Calculated properties

MgZnF4 (P-421m), +2% biaxial strain in the (001) plane, other dimensions held; DFT-PBE; mean nearest-neighbour (NN) spacing: 2.044 Å; d_min(Mg–first shell): 2.036 Å; maximum first-shell Mg–neighbour separation r_max: 2.075 Å
orthorhombic CuScSTe (Pmm2, No. 25); hybrid DFT (HSE06); computed VBM–CBM gap: 0.15 eV
Gd3Al3B2Si (P63/mmc); PBE+U; magnetic moment per atom: 0.00 μ_B/atom
CdSnO3 (R32), on the lattice of ZnSnO3; DFT-PBEsol; average electron effective mass: 0.21 m_e
MgLaScO4 (I4mm), at 4 GPa; DFT-PBEsol; atomic volume: 11.8 Å^3/atom
SnZrS4, freestanding sheet; DFT (LDA) (remark: doubtful: the gap is so narrow that the bands may be crossed or inverted); computed minimum vertical band gap: 0.758 eV
cubic C (Ia-3, No. 206); rSCAN; computed minimum vertical band gap: 2.705 eV [experiment: C (diamond, Fd-3m): smallest direct gap 7.4 eV (300 K)]
Sr4Mn2TlO9 (Fmm2); DFT (r2SCAN); maximum spin magnetic moment on a single atom: 3.270 μB
trigonal Sc2Ge2Se5 (P-3m1, No. 164); GW (G0W0@PBE) (remark: doubtful: differences from other cells or methods may come from unequal k-meshes, smearings or other settings); computed VBM–CBM gap: 1.08 eV
orthorhombic TaHfSi4 (F222, No. 22); SCAN (remark: doubtful: it includes the strain energy of another functional's geometry); E_form: -0.42 eV atom⁻¹
CsScMnF6 (Imma); DFT (r2SCAN); magnetic moment per atom: 0.00 μ_B/atom
monoclinic Mo5W (C2/m, No. 12), (100) biaxial strain, ε = +2%; DFT (r2SCAN); density of states within about 0.2 eV of the Fermi energy: 0.527 states/eV per atom; total energy per atom referenced to zero strain: 16.91 meV atom⁻¹; avg. in-plane stress (+ = tension): 8.673 GPa
trigonal MgPbSeTe (P3m1, No. 156); WC (remark: doubtful: it includes the strain energy of another functional's geometry); E_form: -0.60 eV atom⁻¹
monoclinic NiCoRu2Si8 (Cm, No. 8), under uniaxial strain of -1% in the [010] direction; PET-OMat-S (machine-learned potential); atomic volume: 13.8 Å^3/atom
monoclinic Sb2FeAlO6 (C2/m, No. 12); PET-OMat-S (machine-learned potential); atomic volume: 12.1 Å^3/atom
tetragonal TaZrSi2 (P4/mmm, No. 123); DFT (r2SCAN); density of states within about 0.2 eV of the Fermi energy: 0.485 states/eV per atom; average vF: 5.027 10⁵ m/s; isotropic shear modulus μ (Hill approximation): 63.95 GPa; VRH-averaged elastic modulus E: 166.4 GPa; single-crystal elastic constant C11: 218.9 GPa; single-crystal elastic constant C12: 150.9 GPa
rhombohedral SnCd5 (R32, No. 155), (0001) biaxial strain, ε = -1%; DFT-PBE (remark: doubtful); total energy per atom referenced to zero strain: 1.363 meV atom⁻¹
orthorhombic Hf2Mn4Si3Ge (Pma2, No. 28); DFT-PBE; atomic volume: 13.8 Å^3/atom
Cd3Br4Cl2 (P-1), -2.4% biaxial strain in the (100) plane; PBE0@PBE; computed VBM–CBM gap: 4.88 eV
α-Ga2O3 (R-3c, No. 167); DFT-PBE; volumetric mass density: 6.188 g cm⁻³; mean nearest-neighbour (NN) spacing: 1.952 Å; cell parameter a: 5.058 Å; lattice parameter c: 13.62 Å; minimum distance from Ga to any other atom: 1.952 Å [experiment: density 6.48 g/cm³ (α, 293 K), a = 4.982, c = 13.433 Å (powder)]
In2AlAs3 (I-4m2); DFT-PBE; lowest optical phonon frequency at Γ (imaginary shown as negative): 51.66 cm-1
Mg2GeZnO4 (P4mm); SevenNet-l3i5 (machine-learned potential); isotropic shear modulus μ (Hill approximation): 19.67 GPa; VRH-averaged elastic modulus E: 50.79 GPa; single-crystal elastic constant C11: 202.5 GPa; single-crystal elastic constant C12: 38.22 GPa; single-crystal elastic constant C13: 8.57 GPa; single-crystal elastic constant C33: 22.75 GPa
TaNbCr4 (F-43m); DFT-PBEsol; cell parameter a: 6.859 Å; volumetric mass density: 9.917 g cm⁻³; mean nearest-neighbour (NN) spacing: 2.565 Å
trigonal GaAl2In3Cu6O12 (P-31m, No. 162), (0001) biaxial strain, ε = +2%; PET-OMat-S (machine-learned potential); atomic volume: 12.8 Å^3/atom
hexagonal GaB5N6 (P-62m, No. 189), -2.4% biaxial (11-20) strain at constant perpendicular cell length; rev-vdW-DF2 (remark: doubtful); average electron effective mass: 0.71 m_e
Hf2Zr4CP5 (P3m1); DFT-PBEsol; density of states within about 0.4 eV of the Fermi energy: 0.375 states/eV per atom
calcite-type InBO3, (10-10) biaxial strain, ε = -3%; PET-OMAD-S (machine-learned potential); total energy per atom referenced to zero strain: 15.22 meV atom⁻¹; avg. in-plane stress (+ = tension): -7.829 GPa
orthorhombic NbMoHfN3 (Imm2, No. 44), external pressure of 16 GPa; PET-OMat-S (machine-learned potential); atomic volume: 10.5 Å^3/atom
monoclinic HfO2 (P21/c), -0.5% biaxial strain in the (010) plane; DFT (LDA); average electron effective mass: 1.20 m_e
B2 ScMg (Pm-3m, No. 221), uniaxial strain ∥ [110]: +2%, transverse dimensions constant; DFT (LDA); density of states within about 0.2 eV of the Fermi energy: 1.280 states/eV per atom; average vF: 2.863 10⁵ m/s; total energy per atom referenced to zero strain: 2.951 meV atom⁻¹; applied uniaxial stress (σ > 0 for tension): 2.208 GPa
hexagonal SnTaS2Se2 (P-6m2, No. 187); PBE+D3(BJ); volumetric mass density: 6.683 g cm⁻³; mean nearest-neighbour (NN) spacing: 2.605 Å; cell parameter a: 3.502 Å; lattice parameter c: 12.20 Å; mean bond length between the Sn site and its 6 nearest neighbours: 2.595 Å
orthorhombic Ru9Nb2Ta (Cmmm, No. 65), +1.6% biaxial (100) strain at constant perpendicular cell length; PET-OMat-S (machine-learned potential); total energy per atom referenced to zero strain: 13.15 meV atom⁻¹; avg. in-plane stress (+ = tension): 8.559 GPa